{"formula": "Sc6WSb2", "sg": "P31m", "case": "neutral Sc vacancy (11-fold site), 27-atom cell, from the pure elements", "xc": "optB88-vdW", "remark": "doubtful: it includes the strain energy of another functional's geometry", "formation energy [eV]": 2.42}
{"formula": "FeGa", "sg": "R-3m", "xc": "r2SCAN+rVV10", "remark": "doubtful: it includes the strain energy of another functional's geometry", "formation energy [eV/atom]": -0.12}
{"formula": "AgAu₃Cu₂ (1 0 1) surface", "sg": "P4/mmm", "case": "10.9 Å thick film", "xc": "BEEF-vdW", "calculated band gap [eV]": 0.00}
{"formula": "Mo₂Se₃Te", "sg": "P2/m", "case": "nanosheet, 2L", "experiment": "Mo2Se3Te (alloy, P63/mmc): optical gap 1.42 eV (1 layer, photoluminescence peak)", "xc": "EV93", "calculated smallest direct gap [eV]": 1.355}
{"formula": "P₂Ru₂Sc", "sg": "I4/mmm", "xc": "r2SCAN+SOC", "formation energy [eV/atom]": -1.05}
{"formula": "NbO₅Se", "sg": "P1", "case": "neutral v_O (site 5 of 10), supercell size: 28 atoms", "xc": "PBEsol", "calculated widest gap near the Fermi level [eV]": 2.834, "calculated gap between filled and empty levels [eV]": 2.834}
{"formula": "SnSi6C4Ge3", "sg": "P1", "case": "Al substituting for Si (site 1 of 6), 1 in 18", "xc": "r2SCAN", "lattice constant a [Å]": 3.478, "lattice constant b [Å]": 3.478, "lattice constant c [Å]": 20.69, "mean distance from the doped site to its 3 nearest neighbours [Å]": 2.198, "change in volume per atom [%]": 0.304}
{"formula": "N₂ScY", "sg": "P-3m1", "case": "P_N (next to 6 Y), substituted fraction x = 1/24", "xc": "r2SCANh", "calculated widest gap near the Fermi level [eV]": 0.650, "calculated gap between filled and empty levels [eV]": 0.650}
{"formula": "Al₁₆As₉Ga₉P₁₈Pb₂", "sg": "Cm", "case": "near configuration", "xc": "PET-OMat-S (machine-learned potential)", "remark": "doubtful: the cell, or its vacuum, may be too small for this result", "interaction energy of the pair (negative for attraction) [eV]": 0.253}
{"formula": "NiPt₆Zn₂ (0 1 0) surface", "sg": "Fmmm", "case": "11.2 Å thick film", "xc": "PBEsol", "density of states within about 0.2 eV of the Fermi level [states/eV per atom]": 0.967, "spin polarisation near the Fermi level [%]": -15.88, "largest spin moment on one atom [μB]": 0.552}
{"formula": "CoCrMnSi", "sg": "F-43m", "case": "neutral v_Cr, supercell size: 32 atoms", "xc": "PBEsol", "remark": "doubtful", "density of states within about 0.4 eV of the Fermi level [states/eV per atom]": 0.585, "spin polarisation near the Fermi level [%]": 55.74, "net spin moment of the cell [μB]": 16.09, "largest spin moment on one atom [μB]": 2.619}
{"formula": "V4W3", "sg": "C2/m", "xc": "r2SCAN", "calculated band gap [eV]": 0.00}
{"formula": "Mn₃Ni (1 0 0) surface", "sg": "I4/mmm", "case": "3.5 Å thick film", "xc": "HISS", "largest spin moment on one atom [μB]": 4.287}
{"formula": "RbMgSbBr6", "sg": "P312", "case": "Cl substituting for Br, 2.78% Cl", "xc": "PBEsol", "calculated widest gap near the Fermi level [eV]": 3.002, "calculated gap between filled and empty levels [eV]": 3.002}
{"formula": "FeNa₂Se₂", "sg": "Ibam", "case": "neutral Feᵢ, 30-atom supercell, referenced to the pure elements", "xc": "r2SCAN", "remark": "not the ground state", "formation energy [eV]": 2.27}
{"formula": "CuTe₈Ti₄", "sg": "F-43m", "xc": "HSE06", "volume [Å³/atom]": 26.9}